compound; space group; system; method; remark; result; measured
monoclinic Ti₂WHfSi₄; Pm; -; r²SCAN; -; cell volume per atom 15 A^3/atom; -
orthorhombic TiPbTe₃; Amm2; -; rev-vdW-DF2; doubtful; density of electronic states g(E) within roughly 0.2 eV on either side of the Fermi level 0.496 states/eV per atom; -
rhombohedral Al₅Cu; R3̄c; -; EAM (force field); -; incompressibility 91 GPa; -
orthorhombic NbKO₃; Amm2; -; LDA; -; cell volume per atom 12 A^3/atom; volume = 12.94 Å³/atom (diffraction)
orthorhombic Ti₃HfSi₈; C222; biaxially strained by -1% in the (001) plane; LDA; -; computed bandgap 0.0 eV; -
zinc-blende SiC; -; biaxially strained by +2% in the (111) plane; PET-OMat-S (machine-learned potential); -; "strain energy Es 14.00 meV atom⁻¹; direction-averaged in-plane stress σip (positive for tension) 10.23 GPa"; -
orthorhombic Cr₃HfN₄; Cmmm; -; PBEsol; -; cell volume per atom 9 A^3/atom; -
SnS₂; -; ultrathin sheet; PBE; -; ionization potential (IP) 6.8 eV; -
rhombohedral GeSiP₂; R3m; -; PET-MAD-S 1.6 (machine-learned potential); doubtful: it includes the strain energy of another functional's geometry; ΔEf -0.1 eV/atom; -
trigonal GaAl₃N₄; P3m1; -; PBE; -; "density 3.931 g/cm^3; average nearest-neighbor distance 1.914 Å; a-axis length 3.150 Å; c-axis lattice parameter 20.32 Å; average distance from the Ga site to its first coordination shell 1.941 Å"; -
trigonal Al₃P₂Sb; P3m1; -; PBE; doubtful; low-frequency dielectric constant 12; -
hexagonal WTaB₄; P6̄m2; -; PBE; -; cell volume per atom 10 A^3/atom; -
tetragonal Cu₂CaSrSe₄; P4/mmm; -; PBE; -; "density 4.851 g/cm^3; average nearest-neighbor distance 2.642 Å; a-axis length 4.895 Å; c-axis lattice parameter 8.152 Å; mean Se-site bond distance (CN = 2) 2.461 Å"; -
hexagonal LaMg₂Te₃F; P6̄m2; -; r²SCAN; -; average electron effective mass 0.45 m₀; -
orthorhombic NbZr₂HfO₈; Pmm2; uniaxial strain ε = -3% along [100]; PBE; -; "strain energy Es 7.595 meV atom⁻¹; uniaxial stress σ (positive in tension) -7.379 GPa"; -
orthorhombic FeNi₃; Pmmn; under +3% shear between [100] and [001]; EAM (force field); -; "strain energy Es 2.268 meV atom⁻¹; shear stress τ 2.311 GPa"; -